Calculated properties

2H-MoTe2 in P63/mmc, +2% uniaxial strain along [11-20], other dimensions held by HSE -> calculated direct gap E$_{g}$,dir 1.322 eV [observed: unstrained MoTe2 (P63/mmc): smallest direct gap = 1.06 eV (spectroscopic ellipsometry)]
delafossite CuGaO2 in R-3m, -0.5% biaxial strain in the (10-10) plane by HSE -> calculated direct gap E$_{g}$,dir 3.853 eV, E$_{strain}$ 0.707 meV/atom, average in-plane stress (tensile positive) -2.079 GPa [observed: CuGaO2 (Pna21): optical gap = 1.47 eV (at an unstated temperature, by diffuse reflectance, on a powder)]